First-principles data

DFT (LDA) gives C₁₀H₈Cl₂AgI₂N₂ in P1̄ ((001) biaxial strain, ε∥ = -3.6%, ε⊥ = 0) a density of states N(E) averaged over approximately EF ± 0.4 eV of 0.110 states/eV per atom. mBJ predicts that B7N4P3 in I-4m2 (+3% uniaxial strain along [100], other dimensions held) has a calculated band-gap energy of 1.54 eV. PBEsol+D3 gives LaBaO2Br in I4mm (remark: doubtful: it includes the strain energy of another functional's geometry) a heat of formation of -2.99 eV atom⁻¹. r²SCAN+D3(BJ) gives Lu₂Br₅ in P2₁/m (under uniaxial strain of +3% in the [010] direction) (remark: doubtful: the average over energy may be far from the value at the Fermi level itself, and can even change the other way) a density of states N(E) averaged over approximately EF ± 0.4 eV of 0.369 states/eV per atom. BLYP predicts that CsLaSn2O6 in P4/mmm has a calculated lowest direct bandgap of 1.047 eV. Stillinger-Weber (force field) predicts that HgTe (mercuric telluride) in P6₄22 has a volume per atom of 31.3 Å³ per atom. Experiment gives HgTe (F-43m) a volume of 33.70 Å³/atom (diffraction). DFT-PBEsol predicts that MnCoLi₂ in P4/mmm (remark: without LO-TO splitting) has a highest Γ-point phonon frequency of 512 cm-1. PBEsol+DMFT gives MnFe₆Ge₆ in P6/mmm (under uniaxial strain of -1% in the [112̄0] direction) a calculated band-gap energy of 0.00 eV.